DFT results

## NiAs-type BaO (space group P6$_3$/mmc), started as P63/mmc
GGA-PBEsol results
remark: without LO-TO splitting
highest-frequency Γ mode without LO–TO splitting: 427 1/cm
experiment: BaO (Fm-3m): highest zone-centre phonon 146 cm⁻¹ (infrared TO mode)

## BaPdH6 (space group R-3m), on the lattice of SrPdH6
HSE results
remark: without LO-TO splitting
highest-frequency Γ mode without LO–TO splitting: 2077 1/cm

## TiRhCu (space group C2/c), +1.5% biaxial strain in the (010) plane
GGA-PBEsol results
remark: without LO-TO splitting
highest-frequency Γ mode without LO–TO splitting: 274 1/cm

## Ag2ZnSiO4 (space group Pc), +1.5% biaxial strain in the (001) plane
HSE results
remark: without LO-TO splitting
highest-frequency Γ mode without LO–TO splitting: 922 1/cm

## TiV$_2$CN$_2$ (space group P-3m1)
HSEsol results
remark: without LO-TO splitting
highest-frequency Γ mode without LO–TO splitting: 713 1/cm

## CdGeAsSb (space group Cc), +2% biaxial strain in the (100) plane, other dimensions held
r²SCAN results
remark: without LO-TO splitting
highest-frequency Γ mode without LO–TO splitting: 233 1/cm

## double perovskite Sr$_2$AlTaO$_6$
r²SCAN results
remark: without LO-TO splitting
highest-frequency Γ mode without LO–TO splitting: 868 1/cm

## ReMoB$_2$ (space group Amm2), on the lattice of ReCrB2
HSE results
remark: without LO-TO splitting
highest-frequency Γ mode without LO–TO splitting: 842 1/cm

## NbRh$_2$Al$_3$ (space group P4/mmm)
GGA-PBEsol results
remark: without LO-TO splitting
highest-frequency Γ mode without LO–TO splitting: 397 1/cm

## TaVIr$_2$O$_8$ (space group Immm)
GGA-PBEsol results
remark: without LO-TO splitting
highest-frequency Γ mode without LO–TO splitting: 802 1/cm

## Cu$_3$Zn$_2$Al (space group Cmmm)
PET-OMat-S (machine-learned potential) results
remark: without LO-TO splitting
highest-frequency Γ mode without LO–TO splitting: 288 1/cm

## Ti$_6$Al$_2$O (space group Fm-3m)
r²SCAN results
remark: without LO-TO splitting
highest-frequency Γ mode without LO–TO splitting: 487 1/cm

## CuAlTe2 (space group Pm), at 0.5 GPa
r2SCAN+D3(BJ) results
remark: without LO-TO splitting
highest-frequency Γ mode without LO–TO splitting: 354 1/cm

## CdAl$_2$SeTe$_3$ (space group P1), +3% uniaxial strain along [010]
GGA-PBEsol results
remark: without LO-TO splitting
highest-frequency Γ mode without LO–TO splitting: 342 1/cm

## Sr$_5$MgO$_6$ (space group C2/m), +3% biaxial strain in the (100) plane, other dimensions held
GGA-PBEsol results
remark: without LO-TO splitting
highest-frequency Γ mode without LO–TO splitting: 422 1/cm

## BaPtAs$_2$O$_8$ (space group C2/m)
r²SCAN results
remark: without LO-TO splitting
highest-frequency Γ mode without LO–TO splitting: 913 1/cm